DFT results

At the r²SCAN level, tetragonal Sr<sub>2</sub>NbO<sub>4</sub> in I4/mmm, no. 139 shows a formation energy from the elements of -3.04 eV/atom.
According to HSE06, monoclinic KHg<sub>2</sub>NbMo<sub>2</sub>Te<sub>2</sub>Se<sub>4</sub> in Cm, no. 8 has a calculated min. direct gap of 1.11 eV.
At the r2SCAN+U level, triclinic BiNiO<sub>3</sub> (bismuth nickelate) in P-1, no. 2 shows a calculated min. direct gap of 1.10 eV and a calculated E<sub>g</sub> (with SOC) of 0.90 eV. Experimentally, it has a band gap of 1.1 eV (triclinic distorted perovskite, powder, soft X-ray emission and absorption).
According to r2SCAN+rVV10, Zn2GaAl in R3m has a signed spin polarisation of the current (majority +, minority −) of 0.00 %, a root-mean-square Fermi speed ⟨v_F²⟩^(1/2) of 13.65 10⁵ m/s, a minimum plasma frequency over all directions of 9.29 eV, a ρ × λ of 7.3 10⁻¹⁶ Ω m², a product of bulk resistivity and mean free path along the most favourable axis of 6.1 10⁻¹⁶ Ω m² and a ρ<sub>0λ</sub> along the worst transport axis of 8.0 10⁻¹⁶ Ω m².
At the optB86b-vdW level, Ti2SiTe2 in R-3m shows an average volume per atom of 22.0 Å^3/atom.
According to r2SCAN, of the electrons alone, at long wavelengths, Y2Be2SiO7 in P-421m has a linear birefringence of 0.037 and a refractive index (RI) of 1.841.
At the r²SCAN level, orthorhombic HgSe (mercury selenide) in Pnma, no. 62 shows a density of 8.03 g/cm3, an energy above the lowest-energy combination of other phases of 31 meV atom⁻¹ and a cohesive energy of 1.73 eV/atom. Experimentally, HgSe (F-43m) has a cohesive energy of 344 kJ/mol (heats of formation). Experimentally, HgSe (sphalerite, F-43m) has a density of 8.25 g/cm³.
At the PBEsol level, trigonal Li<sub>6</sub>Os<sub>8</sub>Rh<sub>7</sub> in P-3m1, no. 164 shows a total magnetic moment per atom of 0.00 μ_B/atom.
At the r2SCAN+U level, tetragonal CuPtO<sub>2</sub> in I-4m2, no. 119 shows a total magnetic moment per atom of 0.00 μ_B/atom.
At the r²SCAN level, orthorhombic ZnBeO<sub>2</sub> in Pna2<sub>1</sub>, no. 33 shows a formation energy from the elements of -2.28 eV/atom.
According to r²SCAN, Zn8(NH2)8ClF7 in P1 has a maximum longitudinal piezoelectric constant e<sub>33</sub> of 0.77 C m⁻², a largest d<sub>33</sub> over all crystal orientations of 48.8 pC/N, a maximum piezoelectric voltage constant g<sub>33</sub> of 612.5 mV m/N, a max. piezoelectric shear coefficient d<sub>shear</sub> of 46.3 pC/N, a hydrostatic piezoelectric coefficient d<sub>h</sub> of 27.2 pC/N and a maximum thickness-mode coupling k_t² for longitudinal bulk acoustic waves of 40.0 %.
According to HSE06, cubic TeO<sub>2</sub> (tellurium dioxide) in Fm-3m, no. 225 has a calculated min. direct gap of 3.59 eV. Experimentally, TeO2 (alpha-TeO2 (paratellurite), P41212) has a smallest direct gap of 3.79 eV (powder, diffuse reflectance spectroscopy).
At the HSEsol level, tetragonal NaVN<sub>2</sub> in I-42d, no. 122 shows a formation energy from the elements of -0.83 eV/atom.
At the HSE06 level, monoclinic In<sub>7</sub>Ir<sub>9</sub>S<sub>24</sub> in C2/m, no. 12 shows a calculated energy band gap of 1.53 eV.
According to r2SCAN+rVV10, monoclinic Nb<sub>2</sub>O<sub>3</sub>F<sub>3</sub> in C2/c, no. 15 has a signed spin polarisation of the current (majority +, minority −) of 0.00 %, a root-mean-square Fermi speed ⟨v_F²⟩^(1/2) of 4.15 10⁵ m/s, a minimum plasma frequency over all directions of 2.99 eV, a ρ × λ of 20.4 10⁻¹⁶ Ω m², a product of bulk resistivity and mean free path along the most favourable axis of 18.0 10⁻¹⁶ Ω m² and a ρ<sub>0λ</sub> along the worst transport axis of 22.2 10⁻¹⁶ Ω m².
According to r²SCAN, rutile-type zirconia has a density of 5.30 g/cm3, an energy above the lowest-energy combination of other phases of 62 meV atom⁻¹ and a cohesive energy of 7.47 eV/atom. Experimentally, ZrO2 (monoclinic, P21/c) has a cohesive energy of 7.63 eV per atom (atomization enthalpy at 298 K, thermochemical cycle). Experimentally, ZrO2 (α, monoclinic, P21/c) has a density of 5.68 g/cm³ (293 K).
At the isotropic Eliashberg theory in r2SCAN level, orthorhombic VSi<sub>2</sub> (vanadium disilicide) in F222, no. 22 (spin-orbit: if heavy) shows a T<sub>c</sub> from the isotropic Eliashberg equations using r2SCAN with any SOC correction applied of 0.1 K.
At the r2SCAN with the coupling to phonons level, BaAu in Cmcm shows a γ (r2SCAN) of 4.88 mJ/(mol K²).
At the r²SCAN level, Pd2SeI2 in I41/amd shows a total magnetic moment per atom of 0.00 μ_B/atom.
According to r2SCAN+rVV10, Ca2(O2)F2 in P21/m has a G of 48 GPa and a modulus of elasticity of 125 GPa.
According to r²SCAN, hexagonal Ti<sub>2</sub>SiC in P6<sub>3</sub>/mmc, no. 194 has a G of 128 GPa and a modulus of elasticity of 308 GPa.
According to phonons at Γ and the response to a field (r2SCAN+rVV10), WMoS4 in Pmma (temperature: 300, carriers: electrons, doping: 19) has a low-frequency dielectric constant used as input to AMSET of 11.2 and an effective polar-mode energy E<sub>po</sub> of 43 meV.
At the HSE06 level, monoclinic AlTaO<sub>4</sub> (aluminum tantalate) in P2/c, no. 13 shows a total magnetic moment per atom of 0.00 μ_B/atom.
At the r2SCAN+rVV10 level, a (110)-oriented surface of orthorhombic InAl<sub>2</sub>Sb<sub>3</sub> in Cmc2<sub>1</sub>, no. 36 shows a surface energy of 0.60 J m-2.